Simulation summary

According to PBEsol+SOC, AgCo2MnN in #123 has an electronic DOS in a window of about ±0.2 eV centered on the Fermi energy of 0.935 states/eV per atom, a highest spin moment of any atom of 3.248 μ_B and a highest atom-resolved orbital moment m_L in absolute value of 0.038 μ_B. According to r²SCAN, HfO4Zr in #65 (+0.5% biaxial strain in the (100) plane) has a distance from hafnium to the furthest atom in its first coordination sphere of 2.097 Å and a strain along the (100) plane normal of -0.202 %. At the r²SCAN level, Mg2AgZn2Hg in C2/m (+2.25% biaxial strain in the (001) plane) shows an electronic DOS in a window of about ±0.2 eV centered on the Fermi energy of 0.263 states/eV per atom and an avg. in-plane stress (+ = tension) of 3.060 GPa. According to WC, CuHfNi4 in #216 has a calculated band gap of 0.00 eV. At the HSE12s level, Au2CoRu in #119 (on the lattice of RuRhAu2) shows an electronic DOS in a window of about ±0.2 eV centered on the Fermi energy of 0.330 states/eV per atom, a spin polarisation near the Fermi level of -44.79 % and a highest spin moment of any atom of 2.493 μ_B. At the rigid-ion Morse (force field) level, Mg3O4Sr in #65 shows an atomic volume of 11.4 Å³ per atom. According to GGA-PBEsol, ScPdCoIn in F-43m has an electronic DOS in a window of about ±0.2 eV centered on the Fermi energy of 0.552 states/eV per atom, a mean carrier speed at the Fermi energy of 4.173 10⁵ m/s, a spin polarisation near the Fermi level of -1.92 %, a G_VRH of 50.49 GPa, a Young's modulus E in the Hill approximation of 134.6 GPa and a single-crystal elastic constant C11 of 169.2 GPa. At the GGA-PBEsol level, GeHf3O8 in #121 shows a lowest ω_opt(Γ) (< 0 if imaginary) of 92.32 cm⁻¹, a mean κ_lat (T = 300 K) of 3.583 W/m-K, a κ_L (⊥ c, 300 K) of 3.758 W/m-K, a c-axis component of the lattice thermal conductivity tensor at 300 K of 3.233 W/m-K and a Tr(κ_L)/3 at 300 K with zero isotopic mass variance of 3.591 W/m-K. According to LDA, CInZr2 in #166 has an E_f of -0.78 eV per atom. At the LDA level, GaLiPdTi in #216 shows a lowest ω_opt(Γ) (< 0 if imaginary) of 191.1 cm⁻¹. According to HSE06, LiMg2Ni in #123 has a calculated band gap of 0.00 eV. Measurements on BP (F-43m) find a smallest direct gap of 4.25 eV (film, photo- and electroreflectance). According to GLLB-SC, wurtzite BP in P63mc (-1.6% uniaxial strain along [11-20]) has a calculated minimum direct band gap of 3.088 eV. At the MACE-MPA-0 (machine-learned potential) level, LaZnAsO in R-3m (remark: without LO-TO splitting) shows a highest phonon wavenumber at q = 0 (without LO–TO splitting) of 390 cm⁻¹. At the HISS level, Al2In2N2PAs in Pmm2 (+2% biaxial strain in the (100) plane) shows an atomic volume of 17.9 Å³ per atom. According to r2SCAN+rVV10, Cl4I4PbSn3 in #1 has a CBM effective mass of 0.45 m₀. At the HSE06 level, AgGaS2 in #160 (remark: doubtful: it includes the strain energy of another functional's geometry) shows a relative energy vs. the P3m1 polymorph of 25.16 meV/atom. According to r²SCAN, GaB2P3 in P3m1 has an atomic volume of 14.3 Å³ per atom. At the HSE06 level, Ni2PdSc6Zn3 in #65 shows an electronic DOS in a window of about ±0.4 eV centered on the Fermi energy of 0.503 states/eV per atom and a Sc2NiZn–Sc2PdZn mixing energy (P4/mmm endmembers as reference) of 7.068 meV/atom. At the TM level, IrLaZn in #187 shows an E_f of -0.42 eV per atom. According to r²SCAN, Cs3RbLi2P2 in Pm (-3% uniaxial strain along [100]) has a lowest ω_opt(Γ) (< 0 if imaginary) of 37.37 cm⁻¹, a relative permittivity ε_r (electronic contribution, averaged over directions) of 5.450 and a n_avg (long-wavelength limit, mean over directions) of 2.334. At the HSE06 level, Se2TeZn3 in #44 shows an atomic volume of 25.0 Å³ per atom. According to GGA-PBEsol, Ag5Al3 in #65 has an electronic DOS in a window of about ±0.2 eV centered on the Fermi energy of 0.219 states/eV per atom. According to GAM, BBrCd2ClO3Rb in #146 has a relative permittivity ε_r (electronic contribution, averaged over directions) of 2.552, a n_avg (long-wavelength limit, mean over directions) of 1.597 and a Δn (n_e − n_o) of 0.014. According to LDA, Mg3ZnSe2Te2 in R3m has a calculated band gap of 1.19 eV. According to LAK, Ir3LaTi2 in #123 (remark: doubtful) has an electronic DOS in a window of about ±0.2 eV centered on the Fermi energy of 0.251 states/eV per atom. At the MACE-MPA-0 (machine-learned potential) level, AlPt2 in #36 shows a G_VRH of 33.18 GPa, a Young's modulus E in the Hill approximation of 93.73 GPa, a Poisson's ratio (Voigt–Reuss–Hill average) of 0.413, a polycrystalline longitudinal elastic wave velocity v_l of 3.861 km/s, a S-wave velocity of the polycrystalline material of 1.489 km/s and a Θ_D (elastic) of 201.9 K. At the GGA-PBEsol level, Ba2AgSb in R3m shows a single-crystal elastic constant C13 of 12.68 GPa, a single-crystal elastic constant C33 of 28.02 GPa, a single-crystal elastic constant C44 of 10.38 GPa, a Poisson's ratio (Voigt–Reuss–Hill average) of 0.302, a polycrystalline longitudinal elastic wave velocity v_l of 2.494 km/s and a S-wave velocity of the polycrystalline material of 1.328 km/s. According to vdW-DF2, AuH2Li in #166 (-3% uniaxial strain along [11-20]) (remark: without LO-TO splitting) has a highest phonon wavenumber at q = 0 (without LO–TO splitting) of 1904 cm⁻¹. At the PET-OMAD-S+D3(BJ) (machine-learned potential) level, KSSeY in #160 shows an E_f of -1.94 eV per atom. According to HSE06, O2Ti in #33 (on the lattice of GeO2) has a lowest ω_opt(Γ) (< 0 if imaginary) of 66.68 cm⁻¹. At the MACE-MPA-0 (machine-learned potential) level, Cd6SeTe5 in #8 (+1.5% biaxial strain in the (010) plane) shows a lowest ω_opt(Γ) (< 0 if imaginary) of 26.37 cm⁻¹. According to GW (G0W0@PBE), AsGa3P2 in #156 (-2.25% biaxial strain in the (0001) plane) has a calculated minimum direct band gap of 1.942 eV.